Computed values

Within r²SCAN+rVV10, AgMoAsS (R3m, #160) is found to have a D_calc of 7.23 g/cm^3, a signed distance to the hull of all other phases (positive above) of 106 meV atom⁻¹ and a cohesive energy of 4.20 eV per atom.
Within r2SCAN meta-GGA, GdBaO (P4/mmm, #123) is found to have a total magnetic moment per atom of 0.00 Bohr magnetons per atom.
Within r²SCAN+U, Ni2ZrO4 (P21/c) is found to have a total magnetic moment per atom of 0.00 Bohr magnetons per atom.
Within r2SCAN meta-GGA, RuBiO4 (P21/c, #14) is found to have an atomic volume of 12.6 Å³/atom.
CuBiP2Se6 (R-3, #148) was studied in HSE06 hybrid DFT, where its calculated minimum vertical gap between the valence and conduction bands equals 2.01 eV. In the lab, CuBiP2Se6 (P-31c) shows a band gap of 1.2 eV (powder, 295 K, diffuse reflectance).
Within r²SCAN+rVV10, PbCsH3 (Pm-3m, #221) is found to have an atomic volume of 19.5 Å³/atom.
Within r²SCAN+U, Mo2LaCaO7 (C2/c, #15) is found to have an atomic volume of 13.1 Å³/atom.
Within r2SCAN meta-GGA, InRuCaGe2 (C2/m, #12) is found to have a calculated E_gap of 0.00 eV.